{"compound": "Zn2GeO4", "space_group": "Imma", "method": "HSE", "cell volume per atom [Å³/atom]": 10.5, "expt.": "Zn2GeO4 (R-3): volume 13.41 Å³/atom (diffraction)"}
{"compound": "HfTiAuCu", "space_group": "P4mm", "method": "mBEEF", "cell volume per atom [Å³/atom]": 16.4}
{"compound": "TiCr2", "space_group": "Fd-3m", "system": "-0.5% uniaxial strain along [111]", "method": "HSE", "cell volume per atom [Å³/atom]": 12.9, "expt.": "unstrained TiCr2 (P63/mmc): volume 14.05 Å³/atom (diffraction)"}
{"compound": "BaSrPb4Te6", "space_group": "C2/m", "system": "-2.4% uniaxial strain along [010]", "method": "PET-OMAD-S (machine-learned potential)", "cell volume per atom [Å³/atom]": 35.2}
{"compound": "Ti2TaAl5", "space_group": "I4/mmm", "method": "GGA-PBEsol", "cell volume per atom [Å³/atom]": 15.7}
{"compound": "AgRhPt2Al4", "space_group": "P4mm", "method": "r²SCAN", "cell volume per atom [Å³/atom]": 14.5}
{"compound": "GaAuBi2", "space_group": "R3m", "method": "r²SCAN", "cell volume per atom [Å³/atom]": 32.1}
{"compound": "Ag3In2GaS6", "space_group": "C2/m", "method": "GGA-PBEsol", "remark": "doubtful: it relaxed to a cell whose proportions differ from the given one's by over 8%", "cell volume per atom [Å³/atom]": 22.3}
{"compound": "MgPd3Ag2", "space_group": "P-3m1", "method": "HSEsol", "cell volume per atom [Å³/atom]": 15.5}
{"compound": "ZrSe2I2", "space_group": "C2/m", "system": "+1% biaxial strain in the (001) plane", "method": "rVV10", "cell volume per atom [Å³/atom]": 33.3}
{"compound": "BaZn2SiSn", "space_group": "I4mm", "method": "GGA-PBEsol", "cell volume per atom [Å³/atom]": 22.3}
{"compound": "Ba2ZnGe", "space_group": "Amm2", "method": "PBEsol+D3(BJ)", "cell volume per atom [Å³/atom]": 30.6}